Within HSE06 with spin-orbit coupling, hexagonal ZnIn2S4 (space group P-3m1) is found to have a difference between the direct and fundamental band gaps (HSE06+SOC) of 0.02 eV and a SOC-induced band gap narrowing (HSE06) of 0.00 eV. A (011)-oriented surface of Pb2AuI7 (space group P-1, no. 2) was studied in r2SCAN+rVV10, where its E_surf equals 0.2 J/m^2. Sr23Ca8AgO32 (space group P4/mmm) was studied in r2SCAN meta-GGA, where its bulk modulus B0 equals 99 GPa. Within r2SCAN meta-GGA, SnTaNbO6 (space group Cc, no. 9) is found to have a modulus of rigidity of 64 GPa and a Young's modulus of 163 GPa. Sr2P2Se6 (space group P21/c) was studied in r2SCAN+rVV10, where its E_form equals -1.1 eV atom⁻¹. Within r2SCAN+U, double perovskite strontium nickel molybdate (space group I4/m, no. 87) is found to have an O vacancy formation energy E_vac at the surface of 2.81 eV. Zr4AlC2 (space group Cmcm) was studied in r2SCAN meta-GGA, where its bulk modulus B0 equals 152 GPa. PtIn7As8S32 (space group C2, no. 5) was studied in HSE06 hybrid DFT, where its calculated Eg equals 1.3 eV. Within DFT (PBEsol), BaSrMgWO6 (space group F-43m) is found to have a bulk modulus B0 of 138 GPa. A (10-1)-oriented surface of Li2C2O2N8·4H2O (space group P-1, no. 2) was studied in r2SCAN+rVV10, where its χ (semilocal DFT) equals 3.08 eV and its semilocal IP equals 6.58 eV. Within HSE06 hybrid DFT, Cs3Tl(TeO3)2 (space group P-3, no. 147) is found to have a calculated direct gap Eg^dir of 3.69 eV, a calculated band gap including spin-orbit coupling of 3.39 eV, a calculated density of 5.05 g/cm³ and an E_hull (compound itself excluded from the hull) of 14 meV/atom. Within r2SCAN meta-GGA, CaNi5 (space group P6/mmm) (no spin) is found to have an E_form of 0.0 eV atom⁻¹. Within r2SCAN meta-GGA, a (111)-oriented surface of HfNi4Pd (space group F-43m, no. 216) is found to have an E_surf of 2.3 J/m^2. A (10-11)-oriented surface of PdBi (space group P6_3/mmc, no. 194) was studied in r2SCAN+rVV10, where its workfunction equals 4.5 eV. Hf5TiC5 (space group C2/m, no. 12) was studied in the RPA on formation and cohesion (on r2SCAN's orbitals) (remark: from hcp Ti), where its ACFDT-RPA formation energy equals -0.90 eV atom⁻¹. The (10-11) surface of EuMg2As2 (space group P-3m1) was studied in r2SCAN meta-GGA, where its workfunction equals 2.6 eV. A Ta_Mo center in 3R-molybdenum(IV) selenide (space group R3m, no. 160) was studied in a hydrogen-like model (on r2SCAN+rVV10's band mass) (remark: a hydrogen-like estimate), where its acceptor level above the VBM equals 0.08 eV and its deepest defect level measured from the nearest band edge equals 0.08 eV. A Pd_Ga center in zinc blende gallium monoarsenide was studied in r2SCAN, against HSE06's band edges, where its acceptor level above the VBM equals 0.67 eV and its deepest defect level measured from the nearest band edge equals 0.67 eV. A (110)-oriented surface of Bi3InTa12O36 (space group Cm, no. 8) was studied in r2SCAN meta-GGA, where its E_surf equals 1.1 J/m^2. Cs2CdTe2 (space group Ibam, no. 72) was studied in HSE06+D3, where its net spin moment equals 0.0 Bohr magnetons per atom. Within r2SCAN meta-GGA, a (110)-oriented surface of Ta3Ni2 (space group I4/mmm, no. 139) (spin-restricted) is found to have a workfunction of 4.7 eV. Sr2MgH6 (space group P-3m1) was studied in r2SCAN meta-GGA, where its E_form equals -0.5 eV atom⁻¹. Within r2SCAN+D4, a (1-12)-oriented surface of VS2I2 (space group P-1, no. 2) is found to have an E_surf of 0.1 J/m^2. Within HSE06 hybrid DFT, α-dibismuth tritelluride is found to have a calculated Eg of 0.9 eV. Experimentally, it has a band gap of 0.17 eV (rhombohedral tetradymite).